First-principles data

Compound; Symmetry; System; measured; Theory; Remark; Result
Cu4La2GeSbP2; I212121, No. 24; -; -; r²SCAN; -; enthalpy of formation -0.71 eV atom⁻¹
PbRb2Te2; Ibam, No. 72; V(Pb)⁰ center, 30-atom host supercell, chemical potentials taken from the elemental phases; -; r²SCAN; -; formation energy E_f 1.13 eV
Ni3Co; Imm2, No. 44; -; -; HSE; -; theoretical band gap 0.00 eV
CdAg4Ge2S7; Cc, No. 9; Br(S) center (site 6 of 7), 1 of 14 replaced; -; HSE; -; "theoretical largest gap near EF 0.776 eV; theoretical ε(lowest unoccupied) − ε(highest occupied) 0.776 eV; net spin magnetic moment per cell 1 μB; maximum spin magnetic moment on a single atom 0.220 μB"
Ga2InAs2Sb; Cm, No. 8; H(i)⁰ center, 36-atom host supercell, chemical potentials taken from the elemental phases; -; r²SCAN; -; formation energy E_f 1.67 eV
HgPb5Te6(010) slab; C2/m, No. 12; 6.8-Å-thick slab; -; r²SCAN; -; "⟨dNN⟩ 3.089 Å; film thickness measured between the outermost atomic centers 4.267 Å; separation of the closest pair of atoms 3.016 Å"
Sn2PbSSe2; Fmmm, No. 69; -; -; r²SCAN; -; "elastic stiffness constant C44 11.31 GPa; Voigt-Reuss-Hill Poisson ratio ν_VRH 0.292; aggregate compressional wave velocity VP 3.700 km/s; speed of sound (shear waves, polycrystal) 2.005 km/s; elastic Debye temperature θD 221.8 K"
AlCo3Zr2(10-10) slab; P63/mmc, No. 194; 13.1-Å-thick slab; -; r2SCAN+rVV10; -; γ_surf 2.74 J m⁻²
InRh4Hf3; C2/m, No. 12; -; -; HSE; -; theoretical band gap 0.00 eV
cesium strontium bromide (CsSrBr3); R3c, No. 161; (11-20) face, 16.7-Å-thick slab; -; HSE; -; theoretical band gap 5.34 eV
Zn6S5Te; R3, No. 146; Cl(S) center (site 3 of 3), 1 of 20 replaced; -; r²SCAN; -; "lattice constant a 6.780 Å; c-axis lattice parameter 19.25 Å; doped-site bond distance d_avg, averaged over the 4 nearest neighbours 2.670 Å; relative change in volume per atom 1.698 %"
CuAl2-type iron digermanide; -; -; ordered moment = 1 μB (for Fe, 4.2 K, approximate); r2SCAN+rVV10; -; "near-Fermi-level density of states (DOS, window half-width ≈ 0.4 eV) 0.401 states/eV per atom; spin polarisation near the Fermi level -5.84 %; maximum spin magnetic moment on a single atom 2.006 μB"
barium yttrium tantalate (Ba2YTaO6); I4/m, No. 87; (100) face, 11.8-Å-thick slab; bulk Ba2YTaO6 (Fm-3m): band gap = 4.6 eV (powder, diffuse reflectance); HSE; -; theoretical band gap 4.91 eV
Co3RhRu2(11-20) slab; P3m1, No. 156; 3.9-Å-thick slab; -; GGA-PBEsol; -; vacuum work function 4.57 eV
AlTa2Zr3C2; P3m1, No. 156; V(Zr)⁰ center (site 3 of 3), 32-atom host supercell, chemical potentials taken from the elemental phases; -; PET-OMat-S (machine-learned potential); -; formation energy E_f 4.26 eV
Zn4Cd2SnO8; I4/mmm; -; -; HSE; -; enthalpy of formation -1.29 eV atom⁻¹
BiScPbSrO6; R3, No. 146; -; -; HSE; -; me* 0.62 mₑ
RbCsH2; Cmmm, No. 65; Cs(Rb)⁰ center, +1.2% biaxial (110) strain, 32-atom supercell, elemental reference states; -; PET-OMat-S+D3(BJ) (machine-learned potential); doubtful; formation energy E_f -0.03 eV
Nb3Au; Pm-3n; -; -; r2SCAN+SOC; -; near-Fermi-level density of states (DOS, window half-width ≈ 0.4 eV) 1.134 states/eV per atom
Be4Sn4P6BiSb; P1, No. 1; -; -; r²SCAN; -; "mh* (harmonic average over directions) 0.167 mₑ; energy of mixing ΔE_mix (reference states: Be2Sn2P3Sb and Be2Sn2P3Bi, both in space group C2) 0.570 meV atom⁻¹"
CsGeBrI2; P1, No. 1; Se(I) center, 1 of 14 replaced; -; r²SCAN; -; "doped-site bond distance d_avg, averaged over the 2 nearest neighbours 2.436 Å; relative change in volume per atom -2.470 %"
TeAsCl; -; O substituting for Cl in a sheet, 1 in 12; -; HSE12s; doubtful; net spin magnetic moment per cell 1 μB
MoWTi2Se8; Imm2, No. 44; -; -; rVV10; -; near-Fermi-level density of states (DOS, window half-width ≈ 0.4 eV) 0.345 states/eV per atom
Cu3Pt2; C2/m, No. 12; -; -; HSE03; -; near-Fermi-level density of states (DOS, window half-width ≈ 0.4 eV) 0.375 states/eV per atom
Ti2Ru5Al3; P2/m; -; -; HISS; -; theoretical band gap 0.00 eV
Cu4Hg2Ge2Te7S; P1; -; -; r²SCAN; -; average volume per atom 27.5 Å³/atom
AlNiRuMg(110) slab; F-43m, No. 216; 8.4-Å-thick slab; -; HSE; doubtful; near-Fermi-level density of states (DOS, window half-width ≈ 0.2 eV) 0.451 states/eV per atom
Sn2PtTi6; P-62m, No. 189; Cd(Sn) center, 1 of 6 replaced; -; DFT-LDA; -; near-Fermi-level density of states (DOS, window half-width ≈ 0.4 eV) 1.165 states/eV per atom
AuPt5Ca6(001) slab; Immm, No. 71; 14.7-Å-thick slab; -; HSE; doubtful: it includes the strain energy of another functional's geometry; γ_surf 0.77 J m⁻²
In2ZnMgSi2N6; P1, No. 1; -; -; HSE; -; energy of mixing ΔE_mix (reference states: ZnInSiN3 and MgInSiN3, both in space group Cc) 0.007 meV atom⁻¹
V8Al; I4/mmm; (110) surface, 18.9 Å film; -; OFR2; -; vacuum work function 4.73 eV
Zr4HfSe10; C2/m, No. 12; -; -; GFN1-xTB (tight binding); doubtful: it relaxed to a cell whose proportions differ from the given one's by over 8%; theoretical ε(lowest unoccupied) − ε(highest occupied) 0.049 eV